- Al2SSeTe (space group Cm, monoclinic), with the lattice vectors of Ga2SSeTe: PBEsol θD from the mean sound velocity 246.2 K
- 8H-SiC, -0.8% (11-20) biaxial strain: r2SCAN cell volume per atom 10 Å³ per atom; vs experiment: unstrained SiC (8-layer polytype, P63mc): volume 10.34 Å³/atom (diffraction)
- SiS2 (space group I4/mcm, tetragonal): rev-vdW-DF2 electron effective mass m* 0.76 m_0
- Na2Se (space group Pn-3m, cubic): TM cell volume per atom 40 Å³ per atom; vs experiment: Na2Se (Fm-3m): volume 26.31 Å³/atom (diffraction)
- Nb5Si3 (space group I4/mcm, tetragonal), uniaxially strained by +3% along [100]: PET-OMAD-S (machine-learned potential) cell volume per atom 16 Å³ per atom; vs experiment: unstrained Nb5Si3 (I4/mcm): volume 15.91 Å³/atom (diffraction)
- Nb2WSiGe5 (space group C2): PET-MAD-S 1.6 (machine-learned potential) cell volume per atom 15 Å³ per atom
- BaSrFe4O8 (space group P-31m, trigonal): r2SCAN (remark: not the ground state) lattice constant a 5.478 angstrom, lattice parameter c 8.137 angstrom, density ρ 4.526 g/cm^3, nearest-neighbor distance averaged over all atoms 1.999 angstrom; vs experiment: a = 5.446, c = 8.082 Å (BaCaFe4O8 type, X-ray powder diffraction)
- GeHfO3 (space group Pm-3m): TM median energy of optical transitions 4.459 eV
- 2H delafossite CuAlO2: WC calculated smallest direct gap 2.501 eV
- Au2Al3 (space group P-3m1, trigonal): EAM (force field) (remark: without LO-TO splitting) highest-frequency Γ mode without LO–TO splitting 254 cm-1
- Pb2CoNbO6 (space group Fm-3m, cubic): mBEEF (remark: doubtful: the cells may be in different spin or electronic states, so their differences needn't come from the stated change) cell volume per atom 12 Å³ per atom
- Ta2RuAl3 (space group P6_3/mmc, hexagonal): r2SCAN near-Fermi-level density of states (DOS, window half-width ≈ 0.4 eV) 0.607 states/eV per atom
- Ta9Cu (space group Cmmm, orthorhombic), P = 4.5 GPa: r2SCAN near-Fermi-level density of states (DOS, window half-width ≈ 0.2 eV) 1.163 states/eV per atom
- Cs4Mg2Cd2Sb3As (space group Fmm2), at 1.5 GPa: HSE06 calculated VBM–CBM gap 0.9 eV
- KPF6 (space group R-3), +3.6% shear strain between [0001] and [11-20]: evGW0@r²SCAN (remark: doubtful: the cell may not be fully relaxed) calculated smallest direct gap 13.17 eV
- Sr2NiPdSe4 (space group C2/m): PET-OMat-S (machine-learned potential) E_form -1.1 eV atom⁻¹
- CaGeTe2 (space group Fd-3m, cubic): PET-OMat-S (machine-learned potential) E_form -0.8 eV atom⁻¹
- Al3Co4Ag (space group P3m1): PET-OMat-S (machine-learned potential) E_form 0.0 eV atom⁻¹
- CdNiO2 (space group Pmmm): LDA+U highest spin magnetic moment among all atomic sites 1.673 μB
- TlTe (space group I4/mcm, tetragonal): r2SCAN (remark: without LO-TO splitting) highest-frequency Γ mode without LO–TO splitting 149 cm-1
- ZrSn2S6 (space group P-3m1, trigonal): r²SCAN+D3(BJ) B0 37 GPa
- MgNa2SnSe4 (space group I-4, tetragonal), with the lattice vectors of MgAg2SnSe4: r2SCAN electron effective mass m* 0.33 m_0
- L12 PtNi3 (space group Pm-3m, cubic), AFM, alternating (111) planes: BLYP+SOC magnetic moment 0.0 Bohr magnetons per atom; vs experiment: PtNi3 (Cu3Au type, Pm-3m): saturation moment per atom 0.415 μB (0 K, ordered state)
- BaCaCu8As4 (space group C2/m), on the lattice of BaCaCu8P4: PBEsol near-Fermi-level density of states (DOS, window half-width ≈ 0.4 eV) 0.340 states/eV per atom